Simulation summary

Na4Br3Cl (space group Pm-3m) was studied in DFT (LDA), where its computed widest gap near the Fermi level equals 3.872 eV and its computed gap between filled and empty levels equals 3.872 eV. A sheet of WSeTe (space group P63mc) (3 layers) was studied in rVV10 (remark: doubtful), where its ionization potential equals 5.42 eV. Within DFT-PBE, In2PSb (space group R3m) is found to have a density of states within about 0.2 eV of the Fermi level of 0.060 states/eV per atom. The Mn_Fe defect in filled skutterudite LaFe4P12 (x_Mn = 25%) was studied in DFT (r2SCAN), where its density of states within about 0.4 eV of the Fermi level equals 0.111 states/eV per atom, its spin polarisation near the Fermi level equals -75.04 %, its net spin moment of the cell equals 1.99 μB and its largest spin moment on one atom equals 2.046 μB. the tantalum oxide Ta2O5 (space group Cmmm) was studied in PBE0@PBE, where its computed smallest direct gap equals 5.226 eV. Measurements on Ta2O5 (Amm2) find a band gap of 4.0 eV (powder, diffuse reflectance). Within GFN1-xTB (tight binding), the tin silicide SnSi7 (space group P-43m) is found to have a highest zone-centre vibration of the computed cell of 445.7 cm⁻¹ and an energy of mixing from Si and Sn in the Fd-3m structure of 32.48 meV/atom. The neutral V_Si defect (site 5 of 9) in tin silicide SnSi9 (space group Cm) (Si-rich limit, 30-atom supercell) was studied in DFT-PBE, where its defect formation energy equals 3.22 eV. Within PBE+D3(BJ), a sheet of VOCl (space group Pmmn) (2-layer) is found to have a mean distance to the nearest neighbour of 2.080 Å, a height between the outermost atoms of 13.00 Å and a mean spacing of the layers of 7.825 Å. Within DFT-PBEsol, hexagonal close-packed Zr(0001) (12.9 Å slab) is found to have a work function of 3.70 eV. As measured, Zr (P63/mmc) has a work function of 4.21 eV (polycrystal, thermionic). θ-Al2Cu (space group I4/mcm) was studied in DFT-PBEsol, where its volume equals 14.5 Å³ per atom. Measurements on it find a volume of 14.96 Å³/atom (diffraction). Cd2ZnSeTe2(010) (space group Imm2) (8.8 Å slab) was studied in DFT-PBEsol, where its electron affinity equals 4.06 eV. Within DFT-PBE, TaMo2WCN3 (space group P3m1) is found to have a density of states within about 0.4 eV of the Fermi level of 0.326 states/eV per atom and an energy of mixing from TaMo3CN3 and TaW3CN3 in the P3m1 structure of -10.76 meV/atom. Within DFT-PBE, MoW2GeSi5 (space group Cm) is found to have a computed band gap of 0.00 eV. Within DFT-PBE, a sheet of GeSb2SeTe3 (space group R3m) (1 layer) (remark: doubtful) is found to have an ionization potential of 5.01 eV. Within revPBE, the (010) surface of Ga3AlP2As2 (space group Cm) (9.8 Å film) is found to have an electron affinity of 4.25 eV. Within r2SCAN+D3(BJ), a sheet of CdI2-type MgI2 (3-layer) is found to have an ionization potential of 6.70 eV. Vanadium at the yttrium position in half-Heusler YPtSb (x_V = 25%) was studied in hybrid DFT (HSE06) (remark: doubtful: the step to a band edge, which was taken from another method's bands, may not hold here), where its computed widest gap near the Fermi level equals 0.501 eV and its computed gap between filled and empty levels equals 0.501 eV. In the lab, undoped YPtSb (F-43m) shows a band gap of 0.16 eV (high-temperature resistivity). A neutral N vacancy (next to 6 Hf) in Hf6ZrInN8 (space group I4/mmm) (32-atom cell) was studied in DFT-PBEsol, where its density of states within about 0.4 eV of the Fermi level equals 0.312 states/eV per atom. InGaPAs(010) (space group Pm) (18.3 Å slab) was studied in DFT-PBEsol, where its ionization potential equals 5.01 eV. Within DFT-PBEsol, the Mg_Ga defect in GaBP2 (space group P3m1) (on 1 of 9 sublattice sites) is found to have a lattice constant a of 3.467 Å, a lattice constant c of 5.987 Å, a mean distance from the doped site to its 4 nearest neighbours of 2.363 Å and a change in volume per atom of 0.064 %. Within r2SCAN+D3(BJ), a (110) film of intermetallic MgCd (approximately 8 Å thick, with Pb on the outermost Cd sites) is found to have a density of states within about 0.2 eV of the Fermi level of 0.311 states/eV per atom. Sb substituting for Mn in MnHfO3 (space group R3c) (1 in 8) was studied in vdW-DF-cx (remark: doubtful: the moment doesn't fit the electron count, so bands are partly filled on this k-mesh), where its computed widest gap near the Fermi level equals 1.971 eV and its computed gap between filled and empty levels equals 0.000 eV. Within DFT-PBE, intermetallic Mo3Al(010) (space group Immm) (8.8 Å slab) is found to have a computed band gap of 0.00 eV. Experimentally, bulk Mo3Al (A15, Pm-3n) has a band gap of 0 eV (a metal, no gap). intermetallic AlCu(11-20) (space group P-6m2) (13.8 Å slab) was studied in EAM (force field), where its surface energy equals 1.42 J/m². Within DFT (LDA), a sheet of SnSiS2Te2 (space group Pm) (3-layer) (remark: doubtful) is found to have a work function of 5.42 eV. Cs2SnBr3I3 (space group Fmm2) was studied in PBEsol+D3(BJ) (remark: doubtful: it includes the strain energy of another functional's geometry), where its energy of formation equals -1.46 eV per atom. The (001) surface of TiCoSi (space group Pnma) (13.8 Å film) was studied in DFT (LDA), where its work function equals 4.01 eV. Within DFT (r2SCAN), the Ag_Zn defect (site 3 of 3) in magnesium zinc telluride Mg3Zn5Te8 (space group Pmm2) (on 1 of 10 sublattice sites) (remark: doubtful) is found to have a net spin moment of the cell of 0.332 μB and a largest spin moment on one atom of 0.046 μB. The Cd_Na defect (9-fold site) in hexagonal Na3Sb (space group P63/mmc) (on 1 of 18 sublattice sites) was studied in DFT-PBEsol (remark: doubtful), where its net spin moment of the cell equals 0.157 μB and its largest spin moment on one atom equals 0.007 μB. A sheet of indium gallium selenide InGaSe2 (space group P3m1) (2-layer) was studied in PBE+D3(BJ), where its ionization potential equals 5.66 eV. The Se_As defect (site 3 of 3) in Al2AsSb (space group P1) (on 1 of 6 sublattice sites) was studied in B3LYP (remark: doubtful), where its net spin moment of the cell equals 0.000 μB and its largest spin moment on one atom equals 0.026 μB. AgGaNBr(11-20) (space group R3m) (8.3 Å slab) was studied in PET-MAD-S 1.6 (machine-learned potential), where its surface energy equals 0.37 J/m².